First-principles data

Task: estimate the B3LYP result for tetragonal CsAuI₃ perovskite in I4/mmm (geometry from r2SCAN plus rVV10 nonlocal correlation).
Answer: theoretical least direct gap 1.13 eV
When it is measured, the band gap is 1.06 eV (powder, optical absorption edge).

Q: What does vdW-DF-cx give for Ga₂Sn₂S₅ in Pna2₁?
A: The lattice constant a is 12.302 Å, the lattice constant b is 6.184 Å and the lattice constant c is 10.845 Å.
In experiments on it, a = 12.41, b = 6.22, c = 10.88 Å (diffraction, on the paper's own axes).

Task: estimate the rVV10 result for alpha-dysprosium (remark: 4f moments left out).
Answer: spin moment of Dy 0.00 μB
As measured, Dy (P63/mmc) has an ordered moment of 9.5 μB (hexagonal, for Dy, neutron diffraction).

Q: What does revTPSS give for CeRu₂Si₂ in I4/mmm (remark: in its own antiferromagnetic order)?
A: The magnetic moment is 0.00 μB/atom.

Task: estimate the HSE06 hybrid DFT result for cubic vacancy-ordered double perovskite rubidium hexaiodotellurate (geometry from r2SCAN plus rVV10 nonlocal correlation).
Answer: theoretical band gap 1.71 eV
Experiment gives Rb2TeI6 (P4/mnc) an optical gap of 1.46 eV (300 K, diffuse reflectance).

Task: estimate the vdW-DF-cx result for rutile-type nickel(II) fluoride.
Answer: isotropic shear modulus 37.5 GPa, isotropic Young's modulus 102 GPa, isotropic Poisson's ratio 0.357, elastic constant C11 135 GPa, elastic constant C12 114 GPa and elastic constant C13 93.1 GPa
Experimentally, it has a shear modulus of 45.9 GPa, a Poisson's ratio of 0.331 (rutile, 300 K, Hill average from single-crystal elastic constants, ultrasonic pulse), a C11 of 145 GPa (300 K, ultrasonic pulse superposition), a C12 of 110.4 GPa (300 K, ultrasonic pulse superposition) and a C13 of 90.9 GPa (300 K, ultrasonic pulse superposition).

Q: What does r²SCAN0 give for tausonite (STO)?
A: The highest phonon at Γ with LO-TO splitting is 807 cm⁻¹.

Q: What does PBE0 give for rock-salt uranium monoxide?
A: The spin moment of U is 1.78 μB.